First-principles data

| Compound | Space group | Method | Remark | Volume [Å³ per atom] | measured |
|---|---|---|---|---|---|
| RbTi2P3O12 | R-3c | revPBE | - | 13.9 | volume = 12.97 Å³/atom (295 K, diffraction) |
| YAl2 | Fd-3m | vdW-DF3-opt2 | - | 20.0 | - |
| Mg2Ca | P63/mmc | LDA | - | 26.4 | volume = 28.62 Å³/atom (diffraction) |
| GaF3 | R-3c | vdW-DF2 | - | 12.4 | volume = 11.77 Å³/atom (293 K, diffraction) |
| NaGe3P3 | Pmc21 | OFR2 | - | 22.2 | volume = 22.51 Å³/atom (93 K, diffraction) |
| AuI | P42/ncm | HSE06 | - | 41.7 | volume = 32.48 Å³/atom (diffraction) |
| BaMnO3 | P63mc | BLYP | - | 14.6 | BaMnO3 (P63/mmc): volume = 13.03 Å³/atom (diffraction) |
| Cs2CuNbSe4 | Fddd | r²SCAN-L | - | 34.7 | volume = 33.39 Å³/atom (293 K, diffraction) |
| Ba6SbB3S12 | P21/c | rVV10 | - | 25.9 | volume = 25.59 Å³/atom (293 K, diffraction) |
| monoclinic HfO2 | - | optB86b-vdW | - | 11.5 | volume = 11.53 Å³/atom (diffraction) |
| B1 KI | - | vdW-DF2 | - | 45.9 | volume = 43.78 Å³/atom (diffraction) |
| A15 IrCr3 | - | AM05 | - | 12.0 | volume = 12.85 Å³/atom (diffraction) |
| monoclinic W18O49 | - | PBE | - | 13.5 | volume = 13.13 Å³/atom (diffraction) |
| Pb2NbO8Se2Cl | P21 | BEEF-vdW | - | 17.9 | volume = 16.40 Å³/atom (293 K, diffraction) |
| Ag6Mo10O33 | P-1 | LDA | it relaxed far from the starting structure | 12.8 | volume = 13.71 Å³/atom (diffraction) |
| CsInCl3 | I4/m | optB88-vdW | - | 31.9 | - |
| Y2Mo4O15 | P21/c | rev-vdW-DF2 | - | 15.9 | volume = 15.79 Å³/atom (293 K, diffraction) |
| rock-salt EuO | - | rev-vdW-DF2 | - | 15.8 | volume = 17.01 Å³/atom (diffraction) |
| demicheleite-(Cl) (BiSCl) | - | HSE06+D3 | - | 24.5 | volume = 25.79 Å³/atom (diffraction) |
| CrSb2 | Pnnm | B3LYP | - | 24.9 | volume = 22.59 Å³/atom (diffraction) |
| spinel Ga2ZnO4 | Fd-3m | revPBE | - | 11.0 | - |
| C16 Zr2Ni | I4/mcm | revPBE | - | 18.8 | volume = 18.32 Å³/atom (diffraction) |
| VDyO4 | I41/amd | vdW-DF3-opt2 | - | 13.3 | volume = 13.34 Å³/atom (diffraction) |
| Sr2Si5N8 | Pmn21 | rev-vdW-DF2 | - | 12.2 | - |